Simulation summary

MACE-MPA-0 (machine-learned potential) predicts that AlIn3PAs3 (Pm) (at 3 GPa) has an atomic volume of 26 Å3/atom.
EAM (force field) predicts that FeAu2Ni (P4/mmm) (remark: not the ground state) has a stiffness matrix element C44 of 64.70 GPa, a Poisson's ratio (Voigt–Reuss–Hill average) of 0.376, a longitudinal acoustic velocity (polycrystalline average) of 3.672 km/s, a transverse elastic wave velocity in the polycrystal of 1.638 km/s and a θ_D from the mean sound velocity of 227.7 K.
PBE predicts that Sr2BN2Br (R-3m) (-3% biaxial strain in the (0001) plane) (remark: doubtful) has a reciprocal of the direction-averaged inverse hole effective mass of 3.182 m0.
r2SCAN predicts that FeSi-type OsSi (P213) (+2% biaxial strain in the (111) plane) has an atomic volume of 14 Å3/atom. When unstrained OsSi (P213) is measured, the volume is 13.22 Å³/atom (diffraction).
vdW-DF-C09 gives Li6NbAsO8 (P2) (+2% uniaxial strain along [010]) an atomic volume of 9 Å3/atom.
PBEsol gives an isolated sheet of HfZrSe4 a calculated direct band gap of 0.356 eV.
PBE+U predicts that Cs4CaMn3F12 (R-3m, rhombohedral) has a magnetic moment of 0.2 Bohr magnetons per atom.
GW (G0W0 from PBE) predicts that 3R-MoS2 (R3m) (+0.75% biaxial strain in the (0001) plane) has a calculated band-gap energy of 1.1 eV.
PET-OMat-S (machine-learned potential) predicts that GeSiO4 (P-42_1m, tetragonal) has an atomic volume of 9 Å3/atom.
rev-vdW-DF2 predicts that W4S3Se3Te2 (P3m1) has a calculated direct band gap of 0.882 eV.
PBEsol gives CdSnAs2 (R3m, rhombohedral) a heat of formation of 0.0 eV per atom. When CdSnAs2 (I-42d) is measured, the formation enthalpy is -60.7 kJ/mol.
WC predicts that Pd2GeSi (P4/mmm) has an electronic density of states near the Fermi level (within about 0.2 eV) of 0.480 states/eV per atom and an average v_F of 6.640 10⁵ m/s.